CaNiN (P42/mmc): calculated and measured properties

Lattice constant a: calculated: PBEsol 3.513 Å; r2SCAN 3.524 Å | expt.: 3.581 Å
Volume: calculated: WC 14.4 Å³/atom; HSE06 14.64 Å³/atom; PET-OMat-S (machine-learned potential) 14.88 Å³/atom; OFR2 14.43 Å³/atom; SevenNet-l3i5 (machine-learned potential) 14.87 Å³/atom; SevenNet-0 (machine-learned potential) 14.86 Å³/atom; HSE12s 14.55 Å³/atom; optB86b-vdW 14.6 Å³/atom; LDA 13.82 Å³/atom; PBE 14.92 Å³/atom; r2SCAN 14.59 Å³/atom; SOGGA 14.24 Å³/atom; r²SCAN+rVV10 14.44 Å³/atom; PBEsol 14.32 Å³/atom | expt.: 14.98 Å³/atom (diffraction)
Lattice constant c: calculated: PBEsol 6.952 Å; r2SCAN 7.05 Å | expt.: 7.01 Å (powder X-ray diffraction)